First-principles data

ordered Zn₀.₅Hg₀.₅Se (space group P4/mmm), external pressure of 1.5 GPa by LDA => cell volume per atom 19.8 Å³ per atom
SnGeSi (space group Cm), +0.8% biaxial strain parallel to (100) by PET-OMat-S (machine-learned potential) => cell volume per atom 26.7 Å³ per atom
Ga3Al3N5Sb (space group Cm) by PBEsol => cell volume per atom 13.3 Å³ per atom
HfFe6Ge6 (space group P6/mmm) by PBE => cell volume per atom 13.8 Å³ per atom; vs experiment: volume = 13.48 Å³/atom (diffraction)
GeTi₃O₈ (space group R3m) by PBEsol => cell volume per atom 23.4 Å³ per atom
NbSeTe (space group P-6m2) by vdW-DF2 => cell volume per atom 28.8 Å³ per atom
PbSbAsO₆ (space group P312), -1% biaxial strain parallel to (0001) by PBE => cell volume per atom 14.1 Å³ per atom
NaLiSb2Se4 (space group Pmm2), +2% uniaxial strain along [001] by PET-OMAD-S (machine-learned potential) => cell volume per atom 24.3 Å³ per atom